Simulation summary

Compound  Symmetry  System  Theory  Remark  Result  measured
NbAu  Pmma  -  DFT-LDA  -  density of states within about 0.2 eV of the Fermi level 0.731 states/eV per atom  -
tetragonal YSc2InN  P4/mmm  uniaxial strain ε = +1.5% along [110]  MS-B86bl  -  density of states within about 0.2 eV of the Fermi level 0.488 states/eV per atom; energy relative to the unstrained cell 2.306 meV/atom; uniaxial stress, positive in tension 2.964 GPa  -
L10 CoPt  P4/mmm  -  DFT-LDA  -  density of states within about 0.2 eV of the Fermi level 1.200 states/eV per atom; mean Fermi velocity 3.859 10⁵ m/s; spin polarisation near the Fermi level -44.45 %; largest spin moment on one atom 1.671 μB  ordered moment 1.7 μB (for Co, on a powder)
tetragonal CdNi2Ga  P4/mmm  -  GGA-PBEsol  -  density of states within about 0.2 eV of the Fermi level 0.541 states/eV per atom; mean Fermi velocity 5.266 10⁵ m/s; shear modulus (Hill average) 50.45 GPa; Young's modulus (Hill average) 136.0 GPa; elastic constant C11 183.5 GPa; elastic constant C12 132.2 GPa  -
trigonal ZrHfNbN3  P3m1  biaxial ε∥ = -1.5%, (0001) plane  r2SCAN+SOC  -  density of states within about 0.2 eV of the Fermi level 0.333 states/eV per atom; energy relative to the unstrained cell 7.642 meV/atom; mean in-plane stress, positive in tension -7.158 GPa  -
Ti2Pd3  C2/m  -  HSEsol  -  density of states within about 0.2 eV of the Fermi level 0.475 states/eV per atom  -
In3RhGa2  Immm  -  optB86b-vdW  -  density of states within about 0.2 eV of the Fermi level 0.437 states/eV per atom  -
BaSr2Mg  Fm-3m  -  vdW-DF3-opt2  doubtful  density of states within about 0.2 eV of the Fermi level 0.992 states/eV per atom; mean Fermi velocity 3.000 10⁵ m/s  -
orthorhombic SnPbGe2  Pmc21  biaxial ε∥ = +1.6%, (001) plane  r2SCAN+rVV10  -  density of states within about 0.2 eV of the Fermi level 0.069 states/eV per atom; energy relative to the unstrained cell 5.391 meV/atom; mean in-plane stress, positive in tension 1.784 GPa  -
rhombohedral MoS2  R-3m  -  r2SCAN+rVV10  -  density of states within about 0.2 eV of the Fermi level 0.414 states/eV per atom; mean Fermi velocity 3.933 10⁵ m/s  -
rhombohedral ordered In0.4Al0.6Sb  R-3m  -  DFT-LDA  -  density of states within about 0.2 eV of the Fermi level 0.604 states/eV per atom  -
D022-Mn3Ga  I4/mmm  uniaxial strain ε = -1% along [001]  optB88-vdW  -  density of states within about 0.2 eV of the Fermi level 0.816 states/eV per atom; mean Fermi velocity 2.797 10⁵ m/s; spin polarisation near the Fermi level -54.20 %; largest spin moment on one atom 2.897 μB  unstrained Mn3Ga (I4/mmm): ordered moment 3 μB (powder, for Mn, neutron diffraction)
hexagonal ZrAuAl  P63mc  fixed ZrAuGa cell  GGA-PBEsol  -  density of states within about 0.2 eV of the Fermi level 0.305 states/eV per atom; Drude plasma energy (mean over directions) 2.330 eV; Drude plasma energy (in the basal plane) 2.498 eV; Drude plasma energy (along c) 1.951 eV; resistivity times mean free path, ρλ (mean over directions) 34.17 10⁻¹⁶ Ω m²; resistivity times mean free path, ρλ (in the basal plane) 32.95 10⁻¹⁶ Ω m²  -
cubic HfNi2Ga  Fm-3m  -  TPSS  -  density of states within about 0.2 eV of the Fermi level 0.696 states/eV per atom; mean Fermi velocity 3.592 10⁵ m/s  -
hcp Ag  -  biaxial ε∥ = -2%, (11-20) plane  HSEsol  -  density of states within about 0.2 eV of the Fermi level 0.234 states/eV per atom; mean Fermi velocity 14.79 10⁵ m/s; energy relative to the unstrained cell 6.619 meV/atom; mean in-plane stress, positive in tension -3.332 GPa  -
tetragonal YZrN2  P4/mmm  -  GGA-PBEsol  -  density of states within about 0.2 eV of the Fermi level 0.221 states/eV per atom; mean Fermi velocity 8.827 10⁵ m/s; shear modulus (Hill average) 158.7 GPa; Young's modulus (Hill average) 383.4 GPa; elastic constant C11 417.8 GPa; elastic constant C12 143.5 GPa  -